Computed values

At the SOGGA11 level, monoclinic In3GaTeSe2S (Cm, monoclinic) (Cm order with 0% unlike pairs) (remark: doubtful: it includes the strain energy of another functional's geometry) shows a formation energy per atom of -0.40 eV atom⁻¹.

At the HSE06 hybrid DFT level, Sr2AuAl (Amm2) shows a theoretical VBM–CBM gap of 0.00 eV.

At the r²SCAN+D3(BJ) level, rhombohedral La2GeCl2 (R-3m, rhombohedral) (+1.6% biaxial strain in the (0001) plane) shows an atomic volume of 31.0 Å³ per atom.

According to DFT-LDA, cubic MoCr4Al (F-43m, cubic) has a N(E) within ~0.2 eV of EF of 0.626 states/eV per atom.

At the MS-B86bl level, tetragonal DyCu2Si2 (I4/mmm, tetragonal) (+2% uniaxial strain along [001]) (remark: doubtful: the cells may be in different spin or electronic states, so their differences needn't come from the stated change) shows a net magnetic moment μ of 0.93 μ_B/atom.

According to DFT (PBEsol), rock-salt NaCl (Fm-3m) (+2.25% biaxial strain in the (110) plane) has a theoretical direct band gap of 4.808 eV. As measured, unstrained NaCl (Fm-3m) has a band gap of 8.9 eV.

According to SevenNet-l3i5 (machine-learned potential), trigonal Hf2Zr3N4 (P-3m1, trigonal) (-1.5% biaxial strain in the (0001) plane) has an E(ε) − E(0) of 7.607 meV/atom and an average in-plane stress (σxx + σyy)/2 (tensile > 0) of -6.127 GPa.

According to HISS+SOC, TaPt2Ni (I-4m2) has a N(E) within ~0.2 eV of EF of 0.240 states/eV per atom, a mean Fermi speed of 7.085 10⁵ m/s and a total energy with respect to the Pmmn structure of 71.15 meV/atom.

At the DFT (PBEsol) level, tetragonal WO3 (P4/ncc, tetragonal) (+1.5% uniaxial strain along [001], other dimensions held) shows a median optical transition energy E_med of 4.490 eV and a uniaxial normal stress (compression negative) of 2.702 GPa.

At the r²SCAN+rVV10 level, hexagonal Nb3VSe8 (P-6m2, hexagonal) shows a net magnetic moment μ of 0.31 μ_B/atom.

At the PET-OMat-S (machine-learned potential) level, trigonal Sr3NbFe2S9 (P-3m1, trigonal) shows an atomic volume of 21.2 Å³ per atom.

At the PBEsol+DMFT level, tetragonal BaYPdNiO5 (P4mm, tetragonal) (at 5 GPa) shows a highest long-lived on-site d-electron moment in the paramagnetic (PM) phase of 0.841 Bohr magnetons, a largest unscreened (instantaneous) d-shell local moment of 1.489 Bohr magnetons and a quasiparticle mass enhancement of 3.134.

At the DFT (PBEsol) level, orthorhombic W3SiC (Cmcm, orthorhombic) shows a lowest ω_opt(Γ) (< 0 if imaginary) of 30.71 1/cm.

At the evGW0@r²SCAN level, orthorhombic CTe2 (Pbcn, orthorhombic) shows a theoretical direct band gap of 2.497 eV.

According to DFT (PBEsol), hexagonal CaCo3CuB (P6/mmm, hexagonal) (+1.5% biaxial strain in the (0001) plane) has a lattice constant a of 5.067 Å, a unit cell dimension c of 6.712 Å, a calculated density of 6.480 g cm⁻³, an average nearest-neighbour interatomic distance of 2.227 Å, a shortest Ca nearest-neighbour distance of 2.876 Å and a maximum distance from Ca to its first-shell neighbors of 3.356 Å.

According to HSE06 hybrid DFT, cubic AgNaVF6 (F-43m, cubic) has a largest local spin magnetic moment μ_spin of 1.020 Bohr magnetons.

At the PET-OMat-S (machine-learned potential) level, orthorhombic ScGaGe (Cmcm, orthorhombic) shows a bulk modulus K of 75 GPa.

At the EAM (force field) level, tetragonal FeNiCu2 (P4mm, tetragonal) shows an atomic volume of 11.6 Å³ per atom.

According to PBEsol+SOC, CuMoO4-III (P-1) (remark: not the ground state; doubtful) has a net magnetic moment μ of 0.00 μ_B/atom.

At the r2SCAN meta-GGA level, cubic IrBiSe (P213, cubic) (+1.6% uniaxial strain along [111]) shows a directionally averaged hole effective mass (harmonic mean) of 0.353 m₀, an E(ε) − E(0) of 2.874 meV/atom and a uniaxial normal stress (compression negative) of 2.710 GPa.

According to MACE-MPA-0 (machine-learned potential), Zn5CdSiO8 (Immm) has a lowest ω_opt(Γ) (< 0 if imaginary) of 59.12 1/cm.

At the MACE-MPA-0 (machine-learned potential) level, cubic TiMnCo4 (F-43m, cubic) shows a lowest ω_opt(Γ) (< 0 if imaginary) of 87.61 1/cm.

According to DFT-LDA, tetragonal Be12Ti has a N(E) within ~0.4 eV of EF of 0.215 states/eV per atom.

According to HSE06+D3(BJ), YFeI (P-3m1) (on the lattice of YGaI) has a N(E) within ~0.2 eV of EF of 0.257 states/eV per atom, a spin polarization around the Fermi energy of -50.57 % and a largest local spin magnetic moment μ_spin of 2.878 Bohr magnetons.

According to HSE06 hybrid DFT, monoclinic Y3ScGeBiSe2 (Pm, monoclinic) (on the lattice of Y3ScGeBiTe2) has a N(E) within ~0.2 eV of EF of 0.287 states/eV per atom.

According to DFT-LDA, rock-salt YSe has an atomic volume of 22.6 Å³ per atom. Experimentally, YSe (Fm-3m) has a volume of 23.76 Å³/atom (diffraction).

According to HSE06 hybrid DFT, hexagonal U2Zr (P6/mmm, hexagonal) has an atomic volume of 20.5 Å³ per atom.

At the HSE06+D3(BJ) level, triclinic C7H5Br2NO2 (P-1, triclinic) (+3% uniaxial strain along [001]) (remark: doubtful) shows a conduction-band effective mass of 6.02 m₀.

According to MACE-MPA-0 (machine-learned potential), monoclinic CsAg2AuS2 (C2/c, monoclinic) has an atomic volume of 32.4 Å³ per atom.

At the HSE06 hybrid DFT level, tetragonal KCuIn2Se4 (I-42m, tetragonal) shows a theoretical VBM–CBM gap of 0.78 eV.

At the MACE-MPA-0 (machine-learned potential) level, V8Au (I4/mmm) shows a lowest ω_opt(Γ) (< 0 if imaginary) of 92.57 1/cm.

According to SOGGA, monoclinic TaIr5 (C2/m, monoclinic) has a theoretical VBM–CBM gap of 0.00 eV.